First-principles data

DFT-PBEsol gives Sn$_4$Te$_5$ (I4/m) a single-crystal elastic constant C33 of 88.13 GPa, a single-crystal elastic constant C44 of 6.42 GPa, a Poisson's ratio (Voigt–Reuss–Hill average) of 0.335, a longitudinal wave velocity of the polycrystalline aggregate of 2.844 km s⁻¹, a transverse wave speed c$_T$ in a polycrystalline solid of 1.418 km s⁻¹ and a Debye temperature from elastic wave velocities of 149.8 K.
mBJ+SOC predicts that AgLiZnTe2 (P3m1) has a hole effective mass (harmonic mean over directions) of 0.391 mₑ.
DD-r2SCANH predicts that Mg2Cd2STe3 (Cm) (-2.4% biaxial strain in the (001) plane) has a calculated lowest direct bandgap of 2.534 eV.
DFT-PBEsol gives ordered In$_{0.2}$Ga$_{0.4}$Al$_{0.4}$Sb (I-4m2) an isotropic shear modulus μ (Hill approximation) of 27.71 GPa, a Young's modulus (Voigt–Reuss–Hill average) of 70.26 GPa, a single-crystal elastic constant C11 of 92.69 GPa, a single-crystal elastic constant C12 of 20.99 GPa and a single-crystal elastic constant C13 of 37.79 GPa.
DFT-r2SCAN predicts that ordered Mg$_{0.2}$Cd$_{0.2}$Zn$_{0.6}$Se (Imm2) has a lowest Γ-point phonon frequency excluding acoustic modes (imaginary reported as negative) of 39.87 cm-1, an average high-frequency dielectric constant of 5.935 and a polarization-averaged long-wavelength refractive index of 2.436.
DFT-PBEsol predicts that Sc$_3$Se$_2$S (Immm) (uniaxial strain ε = +2% along [001]) has a DOS within ~0.2 eV of E$_F$ of 0.533 states/eV per atom, an E(ε) − E(0) of 2.175 meV per atom and a uniaxial tensile stress (negative in compression) of 1.887 GPa.
HSEsol+SOC gives Hf$_3$S$_3$Se$_2$Te (P3m1) a DOS within ~0.2 eV of E$_F$ of 0.139 states/eV per atom.
mBEEF gives LaGaSe$_2$ (Pm) (remark: doubtful: it includes the strain energy of another functional's geometry) a ΔH$_f$ of -1.45 eV/atom.
DFT-PBEsol predicts that BeZnSi$_2$As$_4$ (I-4) has a hole effective mass (harmonic mean over directions) of 0.203 mₑ, an isotropic shear modulus μ (Hill approximation) of 50.87 GPa, a Young's modulus (Voigt–Reuss–Hill average) of 125.5 GPa, a single-crystal elastic constant C11 of 126.4 GPa and a single-crystal elastic constant C12 of 53.60 GPa.
PET-OMAD-S (machine-learned potential) gives Cs$_2$Cd$_2$SSe$_2$ (C2/m) a ΔH$_f$ of -0.90 eV/atom.
DFT-PBEsol predicts that In6N4PAs (P3m1) has a lowest Γ-point phonon frequency excluding acoustic modes (imaginary reported as negative) of 28.92 cm-1.
DFT-PBEsol gives β-Y2Si2O7 (C2/m) (+1.5% biaxial strain in the (100) plane, other dimensions held) an ε(0) of 9.5.
sX-LDA gives LiAgBiAsO$_6$ (R3) (remark: doubtful: the cell and its end members may not have kept one structure) a formation energy referenced to the C2 phases of Ag$_2$BiAsO$_6$ and Li$_2$BiAsO$_6$ of 16.04 meV per atom.
DFT-r2SCAN predicts that YV2Al4 (I4/mmm) has a DOS within ~0.2 eV of E$_F$ of 0.534 states/eV per atom.
BEEF-vdW gives LaPdZnGe2 (I-4m2) a compression modulus of 85 GPa.
DFT-r2SCAN predicts that Ca$_3$Mg$_3$Ge$_2$O$_2$ (Fmm2) has a density of 3.418 g/cm^3, a ⟨d$_{NN}$⟩ of 2.333 angstrom, a lattice parameter a of 8.959 angstrom, a cell length b of 9.265 angstrom, a unit-cell edge length c of 8.671 angstrom and an average distance from Ca to its 2 nearest neighbors of 2.345 angstrom.
In the lab, SrCO3 (Pnma) shows a longitudinal speed of sound of 5.3 km/s (isotropic average from Brillouin elastic constants) and a transverse speed of sound of 2.8 km/s (isotropic average from Brillouin elastic constants). BEEF-vdW predicts that SrCO$_3$ (R3m) has a single-crystal elastic constant C13 of 24.33 GPa, a single-crystal elastic constant C33 of 49.17 GPa, a single-crystal elastic constant C44 of 19.34 GPa, a Poisson's ratio (Voigt–Reuss–Hill average) of 0.257, a longitudinal wave velocity of the polycrystalline aggregate of 4.845 km s⁻¹ and a transverse wave speed c$_T$ in a polycrystalline solid of 2.772 km s⁻¹.
r2SCAN+rVV10 gives Rb2MnCl5Br (I4mm) a maximum local spin moment of 3.035 μ_B.
DFT (LDA) gives Sr$_2$Au$_2$ZnSi$_5$ (Amm2) (uniaxial strain ε = +1% along [100]) an average volume per atom of 19.0 Å³/atom.
DFT-PBEsol predicts that ordered PtGe$_{0.5}$Si$_{0.5}$ (Cm) has a DOS within ~0.2 eV of E$_F$ of 0.317 states/eV per atom, an isotropic shear modulus μ (Hill approximation) of 22.70 GPa, a Young's modulus (Voigt–Reuss–Hill average) of 65.11 GPa, a Drude ħω_p (rms average over x, y and z) of 7.867 eV, a ⟨ρλ⟩ (orientational average) of 9.016 10⁻¹⁶ Ω m² and a Poisson's ratio (Voigt–Reuss–Hill average) of 0.434.
DFT-PBEsol gives Ta$_2$NiIrPt$_2$Zn$_2$ (C222) (biaxial ε$_∥$ = -1.6%, (001) plane) (remark: without LO-TO splitting) an ω$_{max}$(Γ) of 241 cm-1.
GAM gives TaMnRu$_2$ (P4/mmm) an average volume per atom of 14.9 Å³/atom.
DFT-PBEsol gives Hf$_3$NbCN$_3$ (I4mm) a ΔH$_f$ of -1.54 eV/atom.
PET-OMAD-S (machine-learned potential) gives ordered Ba$_{0.5}$Ca$_{0.5}$ZnAg (P-3m1) an isotropic shear modulus μ (Hill approximation) of 14.09 GPa, a Young's modulus (Voigt–Reuss–Hill average) of 37.88 GPa, a single-crystal elastic constant C11 of 72.66 GPa, a single-crystal elastic constant C12 of 35.79 GPa, a single-crystal elastic constant C13 of 32.64 GPa and a single-crystal elastic constant C33 of 40.12 GPa.
Experimentally, unstrained CdGa2Se4 (I-4) has a highest zone-centre phonon of 257 cm⁻¹ (single crystal, room-temperature Raman). DFT-r2SCAN predicts that CdGa2Se4 (P-42m) (on the lattice of ZnGa2Se4) (remark: without LO-TO splitting) has an ω$_{max}$(Γ) of 276 cm-1.
DFT-r2SCAN gives Cs$_3$Br$_2$I (P-3m1) (remark: without LO-TO splitting) an ω$_{max}$(Γ) of 90 cm-1.
DFT-r2SCAN predicts that Ca3GaAsO3 (P63/mmc) has a ΔH$_f$ of -2.12 eV/atom.
DFT-HSE06 predicts that LaMn$_2$SbAs (Cmcm) has a DOS within ~0.2 eV of E$_F$ of 0.294 states/eV per atom, a spin polarization around the Fermi energy of -41.18 % and a maximum local spin moment of 4.412 μ_B.
DFT-HSE06 predicts that LaPdGe2Si (I4mm) (+1% biaxial strain in the (100) plane) has a DOS within ~0.2 eV of E$_F$ of 0.215 states/eV per atom and a mean in-plane normal stress in the tension-positive convention of 1.687 GPa.
vdW-DF3-opt1 predicts that PtInF$_6$ (C2/m) (remark: doubtful: the average over energy may be far from the value at the Fermi level itself, and can even change the other way) has a DOS within ~0.2 eV of E$_F$ of 0.619 states/eV per atom.
vdW-DF3-opt2 predicts that Hf2Si (P63/mmc) has an average volume per atom of 18.2 Å³/atom.
In the lab, unstrained TiO (P-62m) shows a = 4.994, c = 2.877 Å (single crystal, X-ray diffraction). In the lab, unstrained TiO (fcc, Fm-3m) shows a density of 4.95 g/cm³. DFT-r2SCAN gives ε-TiO (biaxial ε$_∥$ = +1.5%, (0001) plane) a lattice parameter a of 5.052 angstrom, a unit-cell edge length c of 2.841 angstrom, a density of 5.066 g/cm^3, a ⟨d$_{NN}$⟩ of 2.024 angstrom, a d$_{min}$(Ti–first shell) of 1.982 angstrom and a d$_{max}$ from Ti to its first coordination shell of 2.107 angstrom.